Ba1 Ga1 Pt1 Sn2 (space group I4mm), Y on the Ba site, 1 of 5 replaced; LDA+U; density of states within about 0.4 eV of the Fermi energy 0.321 states/eV per atom
(100)-oriented Cu1 Hf1 Pt2 surface (space group I4/mmm), 7.9 Å thick film; DFT-r2SCAN; surface energy σ 2.4 J/m2
(110)-oriented Au1 Pd4 Sn1 surface (space group C2/m), 3.6 Å thick film; DFT-r2SCAN; surface energy σ 1.5 J/m2
(010)-oriented Cu2 Ni1 Sn4 surface (space group C2/m), 10.3 Å thick film; DFT-r2SCAN; surface energy σ 0.9 J/m2
Ge1 Mo2 Nb4 Si3 (space group Amm2); PET-OMat-S (machine-learned potential); mean atomic volume 16 Å³/atom
Br1 Cl5 Pt1 Tl2 (space group I4mm); DFT-HSE06; mean atomic volume 29 Å³/atom
LaZnAl (space group Pnma), (110) surface, 7.9 Å film; DFT-r2SCAN; E_vac − EF 3.0 eV
Cd4 Hg1 S2 Se3 (space group P1), neutral Hg self-interstitial, vs. pure elements, 30 atoms/cell; DFT-PBEsol; ΔEf 1.8 eV
LaAuO (space group R-3m), (11-20) surface, 8.1 Å film; MACE-MPA-0 (machine-learned potential); surface energy σ 0.7 J/m2
Cl1 Lu1 O4 W1 (space group P1̄), I on the Cl site, 1 of 4 replaced; DFT-PBEsol; lattice parameter along the a axis 6.114 angstrom; b-axis lattice constant 6.690 angstrom; c lattice constant 6.757 angstrom; doped-site bond distance d_avg, averaged over the 2 nearest neighbours 2.989 angstrom; ΔV_atom/V_atom 1.076 %
Ga2 Pt2 Sc1 Sr1 (space group P3̄m1); DFT-HSE06 (remark: doubtful: it includes the strain energy of another functional's geometry); E_form -1.1 eV atom⁻¹
IrSn2 (space group Fm-3m); MS-B86bl; density of states within about 0.4 eV of the Fermi energy 0.433 states/eV per atom
Ni3Fe (space group P4/mmm); DFT-PBEsol; density of states within about 0.2 eV of the Fermi energy 1.203 states/eV per atom; avg. Fermi velocity vF 2.723 10⁵ m/s; spin polarization P close to the Fermi level -65.79 %; largest on-site spin moment 2.593 μB [experiment: Ni3Fe (Pm-3m): ordered moment 2.97 μB (for Fe, neutron diffraction)]
Hf2 O6 Pb1 Sr1 (space group Amm2), Bi on the Hf site, 1 of 6 replaced; DFT-r2SCAN; cell spin magnetic moment 1 μB; largest on-site spin moment 0.173 μB
Mo2 Si8 Ti1 W1 (space group P4/mmm), neutral Ti vacancy defect, vs. pure elements, 48 atoms/cell; DFT-PBEsol; ΔEf 4.2 eV
As1 In4 P3 (space group P3m1), Si on the As site (site 1 of 2), 1 of 6 replaced; optPBE-vdW (remark: doubtful: it includes the strain energy of another functional's geometry); substitution energy E_sub 1.4 eV
Co3 Cu1 Mo4 Nb4 Ti4 (space group P4̄3m); optB88-vdW; density of states within about 0.4 eV of the Fermi energy 0.818 states/eV per atom
Si15 Sn1 (space group Cm); DFT-HSE06; calculated max. energy gap near EF 0.306 eV; calculated electronic gap between occupied and empty levels 0.306 eV
Ga1 Ru4 Sc5 (space group P4/mmm), neutral Ru vacancy defect (site 2 of 2), vs. pure elements, 40 atoms/cell; DFT-r2SCAN; ΔEf 1.3 eV
Ga2Te5 (space group I4/m), Ag substituting for Te (4-fold site), 1 in 20; SCAN+rVV10; calculated max. energy gap near EF 0.639 eV; calculated electronic gap between occupied and empty levels 0.000 eV [experiment: Ga2Te5 (I4/m): smallest direct gap 1.36 eV (film, optical absorption corrected for scattering)]
Ir1 La1 O4 (space group P2₁/c), Co on the Ir site, 1 of 4 replaced; N12 (remark: doubtful: it includes the strain energy of another functional's geometry); substitution energy E_sub 0.7 eV
Mo12PtAg2Al (space group P2/m); DFT-r2SCAN; density of states within about 0.4 eV of the Fermi energy 0.733 states/eV per atom
Co3 Ir1 Mo1 Ni3 (space group P4̄m2); DFT-PBEsol; density of states within about 0.4 eV of the Fermi energy 1.347 states/eV per atom; spin polarization P close to the Fermi level -14.25 %; largest on-site spin moment 0.875 μB
RbCrSe2 (space group R-3m), neutral Li interstitial, 28-atom cell; DFT-r2SCAN; maximum host-atom displacement 0.166 angstrom